First-principles data

1. SiO2 (space group I4_1/amd): BKS (force field) V/N 8.2 Å^3/atom [lab value: SiO2 (P3221): volume 12.54 Å³/atom (diffraction)]
2. CdZnS2 (space group R3m): PET-OMAD-S (machine-learned potential) V/N 21.9 Å^3/atom